Calculations on LiCuF2 [P4/mmm] with DFT (PBE) yield a cell volume per atom of 11.1 A^3/atom. Calculations on trigonal In3AlB2N6 [P31m] with DFT (PBE) yield a cell volume per atom of 11.6 A^3/atom. With PET-MAD-S 1.6 (machine-learned potential), we obtain for delta-MoN [P63mc] (-2% biaxial strain in the (0001) plane) a cell volume per atom of 9.8 A^3/atom. Experimentally, unstrained MoN (P63mc) has a volume of 10.01 Å³/atom (diffraction). With PET-OMat-S (machine-learned potential), we obtain for ilmenite-type MnGeO3 [R-3] (-2% uniaxial strain along [0001]) a cell volume per atom of 10.8 A^3/atom. Measurements on unstrained MnGeO3 (Pbca) find a volume of 12.07 Å³/atom (diffraction). With r2SCAN+D3(BJ), we obtain for W4SSe6Te [Cm] a cell volume per atom of 20.8 A^3/atom. With DFT (PBE), we obtain for NbRu3O8 [Cmmm] (at 6 GPa) a cell volume per atom of 10.7 A^3/atom. Calculations on orthorhombic Ti3MoAl8 [Amm2] (+0.75% uniaxial strain along [100]) with MACE-MPA-0 (machine-learned potential) yield a cell volume per atom of 15.6 A^3/atom. Calculations on monoclinic Pb5Se3Te2 [C2/m] (-1.6% biaxial strain in the (0001) plane) with PET-OMat-S (machine-learned potential) yield a cell volume per atom of 31.7 A^3/atom. Calculations on monoclinic HfVO4 [Pc] with PET-OMat-S (machine-learned potential) yield a cell volume per atom of 10.9 A^3/atom. With DFT-LDA, we obtain for 4H-PbI2 [P63mc] a cell volume per atom of 39.2 A^3/atom. Measurements on PbI2 (P63mc) find a volume of 41.84 Å³/atom (diffraction). Calculations on trigonal CsAu3SbCl [P3m1] with DFT (PBE) yield a cell volume per atom of 35.8 A^3/atom. With DFT (PBE), we obtain for monoclinic InGa2AlSb4 [Cm] a cell volume per atom of 32.0 A^3/atom. With PET-OMAD-S (machine-learned potential), we obtain for monoclinic Ga5AlN3Sb3 [Pm] a cell volume per atom of 21.1 A^3/atom. With PET-OMat-S (machine-learned potential), we obtain for beta-NaFeO2-type MgSiN2 a cell volume per atom of 10.9 A^3/atom. With DFT-LDA, we obtain for rhombohedral NbCu [R-3m] a cell volume per atom of 14.4 A^3/atom. Calculations on orthorhombic GaAl2As3 [Imm2] with GFN1-xTB (tight binding) yield a cell volume per atom of 22.4 A^3/atom. Calculations on antifluorite Mg2Sn (at 1 GPa) with CHGNet 0.3.0 (machine-learned potential) yield a cell volume per atom of 25.7 A^3/atom. Experiment gives Mg2Sn (Fm-3m) at ambient pressure a volume of 25.73 Å³/atom (diffraction). Calculations on orthorhombic AlB3P4 [Imm2] with PBE+D3(BJ) yield a cell volume per atom of 16.9 A^3/atom. Calculations on rhombohedral In2GaAlAs4 [R3m] (-1.5% uniaxial strain along [0001]) with PBEsol+D3 yield a cell volume per atom of 25.1 A^3/atom. Calculations on tetragonal Hg2SeTe [P-4m2] with DFT (PBEsol) (remark: doubtful) yield a cell volume per atom of 31.7 A^3/atom. With MACE-MPA-0 (machine-learned potential), we obtain for CdPbP2 [P-4m2] (at 2 GPa) a cell volume per atom of 27.0 A^3/atom. Calculations on Heusler LiAg2In [Fm-3m] with DFT (PBE) yield a cell volume per atom of 18.3 A^3/atom. Measurements on it find a volume of 17.72 Å³/atom (diffraction). With PBE+D3(BJ), we obtain for hexagonal MoReS4 [P-6m2] (at 2 GPa) a cell volume per atom of 16.4 A^3/atom. Calculations on Hf2WTiO8 [C2/m] (-0.8% biaxial strain in the (010) plane) with PET-MAD-S 1.6 (machine-learned potential) yield a cell volume per atom of 11.7 A^3/atom. With SevenNet-0 (machine-learned potential), we obtain for monoclinic Mn5Pt2Pd3 [P2/m] (+2.4% biaxial strain in the (010) plane) a cell volume per atom of 15.5 A^3/atom. Calculations on hexagonal Zr2AlN [P63/mmc] with DFT (PBE) yield a cell volume per atom of 16.7 A^3/atom. With DFT (PBEsol), we obtain for trigonal LuBiGa2O6 [P-3m1] a cell volume per atom of 12.5 A^3/atom. Calculations on trigonal TiWTaC3 [P3m1] (-1% biaxial strain in the (0001) plane) with DFT (PBEsol) yield a cell volume per atom of 10.3 A^3/atom. Calculations on Ga2TeSe [P-3m1] with PBE+D3(BJ) yield a cell volume per atom of 27.2 A^3/atom. With rev-vdW-DF2, we obtain for orthorhombic InBN2 [Pmmn] a cell volume per atom of 11.3 A^3/atom. Calculations on rhombohedral Li2TaNbO6 [R3] with DFT-LDA yield a cell volume per atom of 10.2 A^3/atom. Calculations on tetragonal Ga2PSb [P-4m2] with DFT (r2SCAN) yield a cell volume per atom of 24.3 A^3/atom.